First-principles data

- FeB-type NiY: HSE06+D3 ΔE$_f$ -0.4 eV per atom
- D024 TiPd3 (space group P63/mmc): DFT-HSE06 ΔE$_f$ -0.7 eV per atom; vs experimental value: formation enthalpy = -260 kJ/mol (powder, direct synthesis calorimetry)
- Br$_2$Mn (space group No. 164): HSEsol ΔE$_f$ -1.3 eV per atom; vs experimental value: formation enthalpy = -384.9 kJ/mol, or -1.33 eV/atom (hexagonal, 298 K)
- CdP4 (space group P21/c): SCAN ΔE$_f$ -0.1 eV per atom
- double perovskite BiCl$_6$Cs$_2$Na: optB88-vdW ΔE$_f$ -1.9 eV per atom
- Ba$_3$Bi$_2$O$_9$Te (space group No. 165): r2SCAN+D3 ΔE$_f$ -2.2 eV per atom
- CaN$_2$Zn$_2$ (space group No. 164): SCAN ΔE$_f$ -0.5 eV per atom
- LaCoGe3 (space group I4mm): r2SCAN0 ΔE$_f$ -0.4 eV per atom
- monoclinic NbO$_4$Sm: PBE0 ΔE$_f$ -3.3 eV per atom
- Rh$_2$SnV (space group No. 139): DFT (LDA) ΔE$_f$ -0.4 eV per atom
- C15 GdFe2 (space group Fd-3m): rVV10 ΔE$_f$ -0.1 eV per atom; vs experimental value: formation enthalpy = -35 kJ/mol, or -0.12 eV per atom (at 298 K, by solution calorimetry)
- Se$_5$SnSr$_2$ (space group No. 18): revPBE+D3 ΔE$_f$ -1.2 eV per atom
- orthorhombic IrSi: HSE06+D3 ΔE$_f$ -0.9 eV per atom; vs experimental value: formation enthalpy = -128.8 kJ/mol (powder, high-temperature direct synthesis calorimetry)
- Cd$_2$Sb$_2$Sr (space group No. 164): DFT-PBE ΔE$_f$ -0.5 eV per atom
- In$_2$S$_5$Zn$_2$ (space group No. 160): DFT-PBEsol ΔE$_f$ -0.6 eV per atom
- γ-Ag2WO4 (space group Fd-3m): r2SCAN0 ΔE$_f$ -1.4 eV per atom; vs experimental value: Ag2WO4 (phase not stated): formation enthalpy = -221.2 kcal/mol, or -1.37 eV/atom (298 K)
- tetragonal STl (space group No. 140): PBE0 ΔE$_f$ -0.3 eV per atom; vs experimental value: formation enthalpy = -52.72 kJ/mol (298 K)
- rutile F$_2$Ni: OFR2 ΔE$_f$ -1.8 eV per atom; vs experimental value: formation enthalpy = -657 kJ/mol (tetragonal, 298 K)
- α-Mg3Bi2 (space group P-3m1): SCAN ΔE$_f$ -0.3 eV per atom; vs experimental value: formation enthalpy = -36.5 kcal/mol, or -0.317 eV/atom
- Cs$_2$Hg$_3$I$_8$ (space group No. 8): BLYP (remark: it relaxed far from the starting structure) ΔE$_f$ -0.7 eV per atom
- orthorhombic CaN$_2$Si: BLYP ΔE$_f$ -1.2 eV per atom
- zircon (O$_4$SiZr): revPBE+D3 ΔE$_f$ -3.1 eV per atom; vs experimental value: formation enthalpy = -2031.5 kJ/mol (zircon, 298 K)
- GdIn3 (space group Pm-3m): PET-OMat (a learned potential that was trained on PBE), at its own relaxed structure and not DFT's ΔE$_f$ -0.5 eV per atom
- FeO$_4$Sb$_2$ (space group No. 135): r2SCAN+U, corrected for spin-orbit coupling ΔE$_f$ -1.5 eV per atom
- Ba$_2$GaSe$_4$ (space group No. 14): DFT-HSE06 ΔE$_f$ -1.6 eV per atom
- cubic NaBrO3 (space group #198): DFT-PBEsol ΔE$_f$ -0.6 eV per atom; vs experimental value: formation enthalpy = -334.09 kJ/mol, or -0.69252 eV/atom (298 K)
- K$_3$NaSe$_8$Sn$_3$ (space group No. 125): HSEsol ΔE$_f$ -0.9 eV per atom
- Eu3S4 (space group I-43d): PBE0 ΔE$_f$ -1.9 eV per atom
- Ba$_3$Gd$_2$P$_4$S$_{16}$ (space group No. 60): PBE0 ΔE$_f$ -1.3 eV per atom
- AsSe$_2$Tl (space group No. 14): r2SCAN+rVV10, corrected for spin-orbit coupling ΔE$_f$ -0.2 eV per atom
- B$_{21}$W$_5$ (space group No. 176): vdW-DF3-opt2 ΔE$_f$ -0.2 eV per atom
- cotunnite-type Cl$_2$Sn (space group No. 62): DFT-PBEsol ΔE$_f$ -1.0 eV per atom; vs experimental value: formation enthalpy = -325.1 kJ/mol (298 K, tabulated standard enthalpy of formation)